La3Pt3P2 [Cmcm]; DFT (PBEsol) (remark: without LO-TO splitting); top optical phonon 334 cm-1
Pt2CoFe [I4/mmm]; SevenNet-l3i5 (machine-learned potential) (remark: without LO-TO splitting); top optical phonon 246 cm-1
AgSO4 [I-4]; MACE-MPA-0 (machine-learned potential) (remark: doubtful: it relaxed to a cell whose proportions differ from the given one's by over 8%; without LO-TO splitting); top optical phonon 914 cm-1; vs measured: AgSO4 (beta, monoclinic CuSO4-related, P21/c): highest zone-centre phonon = 1184 cm⁻¹ (powder, Raman spectroscopy)
Ta3Ru4Al [P4/mmm]; MACE-MPA-0 (machine-learned potential) (remark: without LO-TO splitting); top optical phonon 339 cm-1
Ni4Fe [C2/m]; PET-OMat-S (machine-learned potential) (remark: without LO-TO splitting); top optical phonon 273 cm-1
Sn6Cu3AuCo2 [P312]; PET-OMat-S (machine-learned potential) (remark: without LO-TO splitting); top optical phonon 244 cm-1
Ni3Ir8 [C2/m]; MACE-MPA-0 (machine-learned potential) (remark: without LO-TO splitting); top optical phonon 186 cm-1
ordered SrS0.2Se0.8 [I4/mmm]; PET-OMat-S (machine-learned potential) (remark: without LO-TO splitting); top optical phonon 224 cm-1
Ag5Cu [Amm2]; DFT (PBEsol) (remark: without LO-TO splitting); top optical phonon 189 cm-1
V3P [I-4]; DFT (PBEsol) (remark: without LO-TO splitting); top optical phonon 461 cm-1
Ag3Sc2 [I4/mmm]; DFT (PBEsol) (remark: without LO-TO splitting); top optical phonon 232 cm-1
CsRbZn2P2 [P-3m1]; DFT (PBEsol) (remark: without LO-TO splitting); top optical phonon 317 cm-1